We ran WC+SOC on TaC [F-43m] and found that its density of states within about 0.2 eV of the Fermi energy is 0.377 states/eV per atom and its mean Fermi speed is 6.650 10⁵ m/s.
We ran DFT-r2SCAN on MoGeSi [I4mm] and found that its density of states within about 0.2 eV of the Fermi energy is 0.094 states/eV per atom.
We ran PW91 on Fe4CoNi [Pm] and found that its density of states within about 0.2 eV of the Fermi energy is 0.935 states/eV per atom, its spin polarization near the Fermi level is -28.15 % and its largest local spin magnetic moment μ_spin is 2.500 Bohr magnetons.
When a sheet of TiOCl (+1.2% biaxial strain in its plane) is calculated with DFT-PBEsol, the density of states within about 0.2 eV of the Fermi energy is 0.507 states/eV per atom, the strain energy per atom is 1.657 meV atom⁻¹ and the avg. in-plane σ2D (tension > 0) is 1.482 N/m.
We ran DFT-PBE on Mn2SeTe [P-6m2] ((0001) biaxial strain, ε = -2.4%) (remark: doubtful) and found that its density of states within about 0.2 eV of the Fermi energy is 0.127 states/eV per atom.
When MoTa3C4 [Pm-3m] is calculated with DFT-PBE, the density of states within about 0.2 eV of the Fermi energy is 0.414 states/eV per atom, the Hill-averaged shear modulus GH is 214.7 GPa, the polycrystalline Young's modulus (Hill) is 528.3 GPa, the C11 is 725.2 GPa, the C12 is 127.5 GPa and the C44 is 171.6 GPa.
When Cd7Ge [P4/mmm] (same cell size and shape as Cd7Sn) is calculated with DFT-PBEsol (remark: doubtful), the density of states within about 0.2 eV of the Fermi energy is 0.405 states/eV per atom.
We ran DFT-PBE on PtIrSi2 [Pmn2_1] (+1% [100] uniaxial strain) and found that its density of states within about 0.2 eV of the Fermi energy is 0.134 states/eV per atom, its strain energy per atom is 0.977 meV atom⁻¹ and its applied uniaxial stress (σ > 0 for tension) is 2.105 GPa.
When Ru [Im-3m] is calculated with DFT (LDA), the density of states within about 0.2 eV of the Fermi energy is 1.891 states/eV per atom and the mean Fermi speed is 3.825 10⁵ m/s.
When Cr4Sn2CN [P-3m1] is calculated with DFT-PBEsol, the density of states within about 0.2 eV of the Fermi energy is 0.852 states/eV per atom, the spin polarization near the Fermi level is -16.02 % and the largest local spin magnetic moment μ_spin is 0.722 Bohr magnetons.
When HfTiB4 [P6/mmm] (+3.6% uniaxial strain along [0001], other dimensions held) is calculated with WC, the density of states within about 0.2 eV of the Fermi energy is 0.118 states/eV per atom, the strain energy per atom is 15.76 meV atom⁻¹ and the applied uniaxial stress (σ > 0 for tension) is 15.28 GPa.
When FeCoPdNi [Pmmm] is calculated with DFT (LDA), the density of states within about 0.2 eV of the Fermi energy is 0.779 states/eV per atom, the mean Fermi speed is 3.332 10⁵ m/s, the spin polarization near the Fermi level is -58.51 % and the largest local spin magnetic moment μ_spin is 2.772 Bohr magnetons.
When Al2PtCo [P4/mmm] is calculated with LAK, the density of states within about 0.2 eV of the Fermi energy is 0.293 states/eV per atom, the mean Fermi speed is 7.656 10⁵ m/s, the spin polarization near the Fermi level is 10.54 % and the largest local spin magnetic moment μ_spin is 1.151 Bohr magnetons.
When alpha′-InAg3 (at 5 gigapascals) is calculated with DFT-PBEsol (remark: doubtful), the density of states within about 0.2 eV of the Fermi energy is 0.281 states/eV per atom.
When Sn3CuO4 [P4mm] ((001) biaxial strain, ε = +0.8%) is calculated with PBEsol+D3(BJ), the density of states within about 0.2 eV of the Fermi energy is 0.219 states/eV per atom.
We ran DFT-r2SCAN on Zn3Sc [P6_3/mmc] and found that its density of states within about 0.2 eV of the Fermi energy is 0.428 states/eV per atom.
When NbSi3CGe3 [R3m] is calculated with GFN1-xTB (tight binding), the density of states within about 0.2 eV of the Fermi energy is 1.630 states/eV per atom, the Hill-averaged shear modulus GH is 15.22 GPa, the polycrystalline Young's modulus (Hill) is 40.92 GPa, the C11 is 45.06 GPa, the C12 is 27.25 GPa and the C13 is 47.71 GPa.
When ScBP2 [P-3m1] (at 7.5 gigapascals) is calculated with DFT-r2SCAN, the density of states within about 0.2 eV of the Fermi energy is 0.235 states/eV per atom.
We ran DFT-PBE on AlTi4SiC2 [Pm] and found that its density of states within about 0.2 eV of the Fermi energy is 0.434 states/eV per atom.
When Ti3SiO4 [Imm2] is calculated with GFN1-xTB (tight binding), the density of states within about 0.2 eV of the Fermi energy is 0.772 states/eV per atom.
When Hf2S [P63/mmc] (+1% biaxial strain in the (11-20) plane, other dimensions held) is calculated with DFT-PBE, the density of states within about 0.2 eV of the Fermi energy is 0.463 states/eV per atom, the strain energy per atom is 3.503 meV atom⁻¹ and the mean in-plane normal stress in the tension-positive convention is 3.136 GPa.
When NbTi2MoN4 [P4/mmm] (on the lattice of HfTi2MoN4) is calculated with DFT-PBEsol, the density of states within about 0.2 eV of the Fermi energy is 0.555 states/eV per atom.
We ran DFT-r2SCAN on Ti2IrPdSi4 [Pm] (+1.5% uniaxial strain along [010], other dimensions held) and found that its density of states within about 0.2 eV of the Fermi energy is 0.484 states/eV per atom, its strain energy per atom is 2.541 meV atom⁻¹ and its applied uniaxial stress (σ > 0 for tension) is 3.903 GPa.
We ran DFT-r2SCAN on W2NbGeSi5 [Cm] and found that its density of states within about 0.2 eV of the Fermi energy is 0.249 states/eV per atom.
We ran DFT (LDA) on body-centered cubic Co and found that its density of states within about 0.2 eV of the Fermi energy is 1.566 states/eV per atom, its mean Fermi speed is 2.952 10⁵ m/s, its spin polarization near the Fermi level is -81.16 % and its largest local spin magnetic moment μ_spin is 1.707 Bohr magnetons. When Co (Im-3m) is measured, the ordered moment is 1.7 μB (film, for Co).
We ran DFT-PBEsol on Co3ZnC [Pm-3m] and found that its density of states within about 0.2 eV of the Fermi energy is 0.826 states/eV per atom, its spin polarization near the Fermi level is -53.71 % and its largest local spin magnetic moment μ_spin is 0.364 Bohr magnetons.
When Ni2Pt3Ge2Si3 [Cmmm] (at 4 gigapascals) is calculated with PBE+D3(BJ), the density of states within about 0.2 eV of the Fermi energy is 0.411 states/eV per atom.
When Ni5Co2 [Immm] (+2% [100] uniaxial strain) is calculated with DFT-PBEsol, the density of states within about 0.2 eV of the Fermi energy is 1.303 states/eV per atom, the spin polarization near the Fermi level is -75.09 %, the largest local spin magnetic moment μ_spin is 1.646 Bohr magnetons, the strain energy per atom is 3.621 meV atom⁻¹ and the applied uniaxial stress (σ > 0 for tension) is 5.388 GPa.
When Cu2NiCo2 [P3m1] (-1.5% [0001] uniaxial strain) is calculated with DFT-PBEsol, the density of states within about 0.2 eV of the Fermi energy is 0.835 states/eV per atom, the spin polarization near the Fermi level is -59.64 %, the largest local spin magnetic moment μ_spin is 1.605 Bohr magnetons, the strain energy per atom is 2.402 meV atom⁻¹ and the applied uniaxial stress (σ > 0 for tension) is -4.889 GPa.
We ran revTPSS on FeTlO3 [R-3c] ((10-10) biaxial strain, ε = -3%) and found that its density of states within about 0.2 eV of the Fermi energy is 0.447 states/eV per atom, its spin polarization near the Fermi level is -44.88 % and its largest local spin magnetic moment μ_spin is 2.729 Bohr magnetons.
We ran DFT-PBE on Ti3VC2N2 [R-3m] (-0.8% uniaxial strain along [0001]) and found that its density of states within about 0.2 eV of the Fermi energy is 0.421 states/eV per atom, its strain energy per atom is 0.861 meV atom⁻¹ and its applied uniaxial stress (σ > 0 for tension) is -3.523 GPa.
When C15 TaV2 [Fd-3m] (+2% uniaxial strain along [001]) is calculated with AM05, the density of states within about 0.2 eV of the Fermi energy is 1.492 states/eV per atom, the strain energy per atom is 2.408 meV atom⁻¹ and the applied uniaxial stress (σ > 0 for tension) is 2.914 GPa.